rSCAN gives orthorhombic IrNiSi2 [Pmn2_1] (+3% biaxial strain in the (001) plane, other dimensions held) a density of states within about 0.2 eV of the Fermi level of 0.172 states/eV per atom.

PBEsol predicts that monoclinic In3Al3PAs5 [Cm] has an energy of formation of -0.3 eV per atom.

PBE gives trigonal WNbS2Se2 [P3m1] a density of states within about 0.2 eV of the Fermi level of 0.463 states/eV per atom.

PBEsol predicts that tetragonal Sr2SnTiO6 [P4/mmm] has a volume of 13 Å³ per atom.

PBE gives cubic W2CoSi [F-43m] (remark: without LO-TO splitting) a top optical phonon of 259 cm⁻¹.

PBE gives wurtzite indium phosphide [P6_3mc] a calculated smallest direct gap of 0.504 eV. As measured, InP (P63mc) has a band gap of 1.42 eV (nanostructure, 300 K, photoluminescence).

PBE predicts that monoclinic PbGeSi4N8 [Pm] has a transverse speed of sound in a polycrystal of 3.823 km/s and an elastic Debye temperature of 553.5 K.

PBE predicts that a 2D sheet of HfTaS2Se2 has a mean distance to the nearest neighbour of 2.540 Å, a height between the outermost atoms of 3.322 Å, a lattice constant a of 3.553 Å, a lattice constant b of 6.174 Å and a mean distance from the Ta site to its 6 nearest neighbours of 2.578 Å.